formula; space group; system; functional; remark; result; measured
CaCu2SeS; C2/m; -; DFT (PBEsol); doubtful; "ε_∞ (isotropic average) 9.437; n_avg (long-wavelength limit, mean over directions) 3.072"; -
Mg2As2S4BrCl; Cm; -; hybrid DFT (HSE06); -; K_0 23 GPa; -
In4GaAsSb4; R3m; -; PET-MAD-S 1.6 (machine-learned potential); -; lowest zone-center optical phonon frequency (negative if imaginary) 27.68 cm-1; -
Ba2HgP2; I4/mmm; -; SOGGA; -; "elastic constant C44 0.69 GPa; Poisson's ratio (Hill) 0.346"; -
AlB2-type CaSi2; -; at 10 GPa; DFT (r2SCAN); -; computed band gap 0.00 eV; CaSi2 (6-layer polytype, R-3m) at ambient pressure: band gap = 0 eV (metallic, no gap)
BaPtAu4; Cmmm; at 2 GPa; hybrid DFT (HSE06); -; average volume per atom 21.2 A^3/atom; -
Sn2Se3S; Fmm2; lattice fixed to that of Pb2Se3S; HISS; -; computed band gap 0.00 eV; -
Ra2TlTaO6; Fm-3m; -; hybrid DFT (HSE06); without LO-TO splitting; top zone-centre optical mode 791 cm-1; -
LiBiCl6; P312; -; DFT (r2SCAN); without LO-TO splitting; top zone-centre optical mode 270 cm-1; -
PbNb2O6; C2/m; +1.5% biaxial strain in the (001) plane; hybrid DFT (HSE06); -; average volume per atom 15.1 A^3/atom; unstrained PbNb2O6 (R3m): volume = 13.62 Å³/atom (diffraction)
AgPtCuAl; Pmmm; -; SCAN; doubtful: it includes the strain energy of another functional's geometry; formation energy -0.46 eV atom⁻¹; -
NbCo2Cu; Fm-3m; +1.5% biaxial strain parallel to (001); DFT (PBEsol); -; lowest zone-center optical phonon frequency (negative if imaginary) 202.6 cm-1; -
Hf2SSe3; P-3m1; -; r2SCAN+rVV10; -; average volume per atom 24.6 A^3/atom; -
Ag2SnH6; Fm-3m; -; hybrid DFT (HSE06); -; N(E) within ~0.2 eV of E_F 0.009 states/eV per atom; -
B3PAsSb; P3m1; -; hybrid DFT (HSE06); -; computed band gap 1.09 eV; -
Mg4RhPd2Au; R-3m; +2% uniaxial strain along [0001]; TM; -; "N(E) within ~0.2 eV of E_F 0.428 states/eV per atom; strain-induced change in total energy 3.093 meV/atom; uniaxial tensile stress (negative in compression) 3.239 GPa"; -
PbTe2; I4/mcm; +2.25% shear strain between [110] and [001]; SevenNet-0 (machine-learned potential); without LO-TO splitting; top zone-centre optical mode 170 cm-1; -
LaY4Ag; P4/mmm; -; SevenNet-0 (machine-learned potential); -; lowest zone-center optical phonon frequency (negative if imaginary) 28.16 cm-1; -
TiGeO4; I-4m2; -; DFT (r2SCAN); -; formation energy -2.56 eV atom⁻¹; -
Mg2PtAg; Pmmm; -; DFT (PBEsol); -; K_0 94 GPa; -
CaAg5; F-43m; -; DFT (r2SCAN); -; room-temperature resistivity 12.6 μΩ-cm; -
BaSc2HfO6; R3; -; DFT (PBEsol); -; "ε_∞ (isotropic average) 4.682; n_avg (long-wavelength limit, mean over directions) 2.164; double refraction (n_e − n_o) -0.067"; -
TiMoN2; P312; -; PET-OMat-S (machine-learned potential); -; formation energy -1.01 eV atom⁻¹; -
Ni2AgCuIn2; P3m1; -1% biaxial strain in the (11-20) plane; r2SCAN+rVV10; -; "N(E) within ~0.2 eV of E_F 0.444 states/eV per atom; strain-induced change in total energy 1.730 meV/atom; average in-plane stress (tensile positive) -2.053 GPa"; -
HfZr2Zn3; P4/mmm; -; DFT (PBEsol); -; "elastic constant C33 157.1 GPa; elastic constant C44 81.97 GPa; c-axis Drude plasma frequency 1.659 eV; (ρλ)_avg over directions 59.53 10⁻¹⁶ Ω m²; basal-plane ρλ 55.80 10⁻¹⁶ Ω m²; ρλ figure of merit for c-axis transport 68.75 10⁻¹⁶ Ω m²"; -
antiperovskite Mn3SnN; Pm-3m; -; WC; -; magnetization M 1.86 Bohr magnetons per atom; saturation moment per atom = 0.396 μB (perovskite, ferromagnetic, per Mn atom)
RbK3AuICl2; Pm; -; DFT (PBEsol); -; "ε_∞ (isotropic average) 2.942; n_avg (long-wavelength limit, mean over directions) 1.715"; -
InGa4P2Sb3; R3m; at 1 GPa; PET-MAD-S 1.6 (machine-learned potential); -; average volume per atom 26.0 A^3/atom; -
Ag3As11; Cm; +2% biaxial strain parallel to (001); DFT (r2SCAN); doubtful: a label or description may not fit the structure that was computed; average in-plane stress (tensile positive) 1.337 GPa; -
Ba2MgRh; R3m; -; DFT (r2SCAN); -; "basal-plane ρλ 21.53 10⁻¹⁶ Ω m²; ρλ figure of merit for c-axis transport 22.96 10⁻¹⁶ Ω m²"; -
In2Ga2AsSb3; Pmm2; +1% biaxial strain parallel to (100); SevenNet-0 (machine-learned potential); -; "strain-induced change in total energy 1.157 meV/atom; average in-plane stress (tensile positive) 0.595 GPa"; -
Mg2Sn4Te2SSe3; Cm; -; DFT (PBEsol); -; average volume per atom 25.8 A^3/atom; -